Calculated properties

[DFT (PBE)] InAlPAs in Pmm2, at 0.5 GPa: volume = 24.6 Å^3/atom
[DFT (PBEsol)] Fe4Co in Fmmm: volume = 10.9 Å^3/atom
[PBE+U] perovskite NdNiO3 in Pnma, No. 62: volume = 11.6 Å^3/atom; vs measured: volume = 11.04 Å³/atom (diffraction)
[DFT (PBE)] Mn2Fe4HgGe in R-3m (remark: not the ground state): volume = 12.9 Å^3/atom
[r2SCAN meta-GGA] Sn4Ge2Se3Te3 in P2/m, No. 10, at 8 GPa: volume = 24.8 Å^3/atom
[GFN1-xTB (tight binding)] Ga3PAs2 in Pmm2, No. 25, +3% biaxial strain in the (100) plane: volume = 24.5 Å^3/atom
[DFT (PBE)] Si in C2/m, No. 12: volume = 21.3 Å^3/atom; vs measured: Si (Fd-3m): volume = 20.02 Å³/atom (diffraction)
[SevenNet-0 (machine-learned potential)] Mg6S5Se in P3m1, +1% biaxial strain in the (10-10) plane: volume = 24.0 Å^3/atom